chalcopyrite-type ZnGeP2 | r2SCAN+rVV10 with independent particles and HSE06's gap | variation of the optical absorption onset with polarisation: 0.07 eV | ε∞ (IPA): 9.93 | maximum theoretical power conversion efficiency (PCE) of a solar absorber layer 500 nm thick: 9.6 % | optical absorption coefficient α at 589 nm: 0.00 per μm [measured: electronic permittivity = 10.07 (chalcopyrite)]
Cu2NiSiO5 (C2/m) | r2SCAN+U with independent particles and r2SCAN+U's gap | variation of the optical absorption onset with polarisation: 0.10 eV | ε∞ (IPA): 4.06 | optical absorption coefficient α at 589 nm: 0.64 per μm | maximum theoretical power conversion efficiency (PCE) of a solar absorber layer 30 nm thick: 6.24 %
Ni2V4O9 (Cc), gap: HSE06, wavelength: 589, thickness: 50 | r2SCAN+U with independent particles and HSE06's gap | variation of the optical absorption onset with polarisation: 0.01 eV | optical absorption coefficient α at 589 nm: 35.50 per μm | maximum theoretical power conversion efficiency (PCE) of a solar absorber layer 50 nm thick: 25.5 % | ε∞ (IPA): 7.89
InSbTe3 (R3m), gap: own, wavelength: 589, thickness: 500 | r2SCAN with independent particles and HSEsol's gap | variation of the optical absorption onset with polarisation: 0.09 eV | optical absorption coefficient α at 589 nm: 53.36 per μm | maximum theoretical power conversion efficiency (PCE) of a solar absorber layer 500 nm thick: 1.6 % | ε∞ (IPA): 24.90
Ca2CdP2 (Cmc2_1) | r2SCAN with independent particles and HSE06's gap | variation of the optical absorption onset with polarisation: 0.07 eV | ε∞ (IPA): 8.26
TaVO4 (I4_1md) | r2SCAN+U with independent particles and r2SCAN+U's gap | variation of the optical absorption onset with polarisation: 0.17 eV | ε∞ (IPA): 6.04 | optical absorption coefficient α at 589 nm: 1.27 per μm | maximum theoretical power conversion efficiency (PCE) of a solar absorber layer 30 nm thick: 7.0 %
BaTiOF4 (Pbcm), gap: HSE06, wavelength: 589, thickness: 500 | r2SCAN with independent particles and HSE06's gap | variation of the optical absorption onset with polarisation: 0.63 eV | optical absorption coefficient α at 589 nm: 0.00 per μm | maximum theoretical power conversion efficiency (PCE) of a solar absorber layer 500 nm thick: 0.0 % | ε∞ (IPA): 2.93 | Abbe value: 37.8
Li2BaGeTe4 (I-42m) | r2SCAN with independent particles and HSE06's gap | variation of the optical absorption onset with polarisation: 0.04 eV | ε∞ (IPA): 6.62 | maximum theoretical power conversion efficiency (PCE) of a solar absorber layer 30 nm thick: 2.4 % | optical absorption coefficient α at 589 nm: 0.88 per μm
Ag2CuTaTe4 (P-42m) | r2SCAN+rVV10 with independent particles and HSE06's gap | variation of the optical absorption onset with polarisation: 0.03 eV | ε∞ (IPA): 8.17 | maximum theoretical power conversion efficiency (PCE) of a solar absorber layer 500 nm thick: 10.9 % | optical absorption coefficient α at 589 nm: 0.00 per μm
In8SiO14 (Pmc2_1) | r2SCAN with independent particles and HSE06's gap | variation of the optical absorption onset with polarisation: 0.26 eV | ε∞ (IPA): 3.54 | maximum theoretical power conversion efficiency (PCE) of a solar absorber layer 500 nm thick: 6.7 % | optical absorption coefficient α at 589 nm: 0.00 per μm
Ca2TiWO6 (P2_1/c), gap: HSE06, wavelength: 470, thickness: 500 | r2SCAN+U with independent particles and HSE06's gap | variation of the optical absorption onset with polarisation: 0.13 eV | optical absorption coefficient α at 470 nm: 0.63 per μm | maximum theoretical power conversion efficiency (PCE) of a solar absorber layer 500 nm thick: 10.5 % | ε∞ (IPA): 7.14
Fe9O10 (P-1) | r2SCAN+U with independent particles and r2SCAN+U's gap | variation of the optical absorption onset with polarisation: 1.16 eV | ε∞ (IPA): 5.75 | optical absorption coefficient α at 589 nm: 2.16 per μm | maximum theoretical power conversion efficiency (PCE) of a solar absorber layer 50 nm thick: 11.4 %
KSbS2 (C2/c) | r2SCAN with independent particles and HSE06's gap | variation of the optical absorption onset with polarisation: 0.61 eV | ε∞ (IPA): 6.09 | maximum theoretical power conversion efficiency (PCE) of a solar absorber layer 500 nm thick: 15.4 % | optical absorption coefficient α at 589 nm: 0.00 per μm
chalcopyrite AgGaSe2 (I-42d) | r2SCAN with independent particles and HSE06's gap | variation of the optical absorption onset with polarisation: 0.25 eV | ε∞ (IPA): 7.15 [measured: electronic permittivity = 6.8 (chalcopyrite)]
Cu5V2O10 (P21/c) | r2SCAN+U with independent particles and r2SCAN+U's gap | variation of the optical absorption onset with polarisation: 0.07 eV | ε∞ (IPA): 7.06 | optical absorption coefficient α at 589 nm: 11.77 per μm | maximum theoretical power conversion efficiency (PCE) of a solar absorber layer 30 nm thick: 9.0 %
Ca5In2Sb6 (Pbam) | r2SCAN+rVV10 with independent particles and HSE06's gap | variation of the optical absorption onset with polarisation: 0.15 eV | ε∞ (IPA): 12.56 | maximum theoretical power conversion efficiency (PCE) of a solar absorber layer 500 nm thick: 15.9 % | optical absorption coefficient α at 589 nm: 18.51 per μm
AuInSe2 (I-42m), gap: G0W0, wavelength: 248, thickness: 500 | r2SCAN with independent particles and G0W0's gap | variation of the optical absorption onset with polarisation: 0.20 eV | optical absorption coefficient α at 248 nm: 108.44 per μm | maximum theoretical power conversion efficiency (PCE) of a solar absorber layer 500 nm thick: 4.2 % | ε∞ (IPA): 6.86 | Abbe value: 9.8
Sr3Cr2O7 (I4/mmm) | r2SCAN+U with independent particles and r2SCAN+U's gap | variation of the optical absorption onset with polarisation: 0.06 eV | ε∞ (IPA): 7.11 | optical absorption coefficient α at 589 nm: 16.31 per μm
InSbS4 (P2/m) | r2SCAN+rVV10 with independent particles and HSE06's gap | variation of the optical absorption onset with polarisation: 0.20 eV | ε∞ (IPA): 7.73 | maximum theoretical power conversion efficiency (PCE) of a solar absorber layer 500 nm thick: 19.1 % | optical absorption coefficient α at 589 nm: 9.01 per μm
Ca4TiSn3Si4O20 (P-1), gap: HSE06, wavelength: 589, thickness: 500 | r2SCAN with independent particles and HSE06's gap | variation of the optical absorption onset with polarisation: 0.08 eV | optical absorption coefficient α at 589 nm: 0.00 per μm | maximum theoretical power conversion efficiency (PCE) of a solar absorber layer 500 nm thick: 0.0 % | ε∞ (IPA): 3.14 | Abbe value: 48.0
Bi2O2Se (I4/mmm) | r2SCAN with independent particles and HSE06's gap | variation of the optical absorption onset with polarisation: 0.21 eV | ε∞ (IPA): 10.11 | maximum theoretical power conversion efficiency (PCE) of a solar absorber layer 500 nm thick: 7.7 % | optical absorption coefficient α at 589 nm: 0.00 per μm [measured: electronic permittivity = 13.3 (single crystal, in the basal plane, infrared reflectivity fit)]
Mg8V5O16 (Cm) | r2SCAN+U with independent particles and r2SCAN+U's gap | variation of the optical absorption onset with polarisation: 1.26 eV | ε∞ (IPA): 5.70 | optical absorption coefficient α at 589 nm: 1.92 per μm | maximum theoretical power conversion efficiency (PCE) of a solar absorber layer 30 nm thick: 1.1 %
Ga2SiTe (I-42d), gap: own, wavelength: 589, thickness: 500 | r2SCAN with independent particles and r2SCANh's gap | variation of the optical absorption onset with polarisation: 0.11 eV | optical absorption coefficient α at 589 nm: 2.41 per μm | maximum theoretical power conversion efficiency (PCE) of a solar absorber layer 500 nm thick: 18.3 % | ε∞ (IPA): 11.20
In3AlP4 (P-43m) | r2SCAN+rVV10 with independent particles and HSE06's gap | variation of the optical absorption onset with polarisation: 0.00 eV | ε∞ (IPA): 8.57 | optical absorption coefficient α at 589 nm: 1.15 per μm